- WSSe (space group P-3m1): PBE+D3(BJ) computed E_gap 0.71 eV; vs experiment: WSSe (P3m1): optical gap = 1.84 eV (film, 1 layer, photoluminescence band centre)
- (001)-oriented TiO2 surface (space group Pnma), film 9.0 angstroms in thickness: PBE computed E_gap 2.66 eV; vs experiment: bulk TiO2 (phase not stated): band gap = 3.2 eV
- ordered YbSe0.5S0.5 (space group P4/mmm): HSEsol computed E_gap 0.71 eV
- SnGe3S6Se2 (space group P1): r²SCAN computed E_gap 2.42 eV
- orthorhombic ZnSb: PBE (remark: doubtful: the gap is so narrow that the bands may be crossed or inverted) computed E_gap 0.06 eV; vs experiment: band gap = 0.56 eV (orthorhombic, 0 K)
- Y4P2Se2S (space group P-42m): PBEsol (remark: doubtful: the gap is so narrow that the bands may be crossed or inverted) computed E_gap 0.08 eV
- (110)-oriented L10 AuCu surface (space group P4/mmm), film 16.0 angstroms in thickness: r²SCAN computed E_gap 0.00 eV
- Hg3ZnSe2Te2 (space group Cm): LDA computed E_gap 0.00 eV
- TaAsO5 (space group C2/c): PBEsol computed E_gap 3.46 eV
- Mo3S4Se2 (space group Cm): HSE06@PBE computed E_gap 1.27 eV
- Mo3S4SeTe (space group Cm): r2SCAN+D3(BJ) computed E_gap 0.93 eV
- wurtzite InN (space group P63mc), (11-20) surface, 5.4 Å film: PBE computed E_gap 0.36 eV; vs experiment: bulk InN (P63mc): band gap = 0.69 eV
- (110)-oriented MgAg surface (space group Pm-3m), film 11.4 angstroms in thickness: LDA computed E_gap 0.00 eV; vs experiment: bulk MgAg (Pm-3m): band gap = 0 eV (metallic, no gap)
- ordered Cd0.25Zn0.75O (space group Cm): PBE computed E_gap 0.35 eV; vs experiment: Cd0.25Zn0.75O (alloy, P63mc): band gap = 2.46 eV (film, near-band-edge luminescence)
- CdCl2-type CoCl2, free-standing 2D crystal, 3L: HSE03 computed E_gap 3.88 eV; vs experiment: CoCl2 (R-3m): band gap = 3.9 eV (film, 1 layer, scanning tunnelling spectroscopy at low temperature)
- SnSSe (space group P-3m1), free-standing 2D crystal, 2L: HSE06@PBE computed E_gap 1.45 eV; vs experiment: SnSSe (alloy, P-3m1): band gap = 1.59 eV (nanostructure, diffuse reflectance)
- ordered W0.6Mo0.4Si2 (space group C2/m): PBE computed E_gap 0.00 eV
- NiPtSi (space group P-62m): r²SCAN computed E_gap 0.00 eV; vs experiment: band gap = 0 eV (metallic, no gap)
- PbSnSSe (space group R3m), (11-20) surface, 8.4 Å film: HSE06 computed E_gap 1.44 eV
- M'-type YTaO4: PW91 computed E_gap 3.94 eV; vs experiment: optical gap = 5.1 eV (at an unstated temperature, from absorption and luminescence, on a powder)
- diamond (C), (110) face, 6.3-Å-thick slab passivated with hydrogen: RPBE (remark: doubtful) computed E_gap 3.45 eV; vs experiment: bulk C (diamond, Fd-3m): band gap = 5.4 eV (300 K)
- (010)-oriented ordered Hf0.5Ti0.5O2 surface (space group P2_12_12), film 5.1 angstroms in thickness: r²SCAN computed E_gap 3.36 eV; vs experiment: Hf0.5Ti0.5O2 (orthorhombic, Pbcn): optical gap = 3.42 eV (film, annealed, indirect allowed transition, XPS Hf:Ti 0.38:0.62, optical absorption)
- Au2Cu2InSn3 (space group P3m1): r2SCAN+D3(BJ)-ATM+SOC computed E_gap 0.00 eV
- Zr2SnGeO8 (space group I-42m): HSE06@PBE computed E_gap 4.25 eV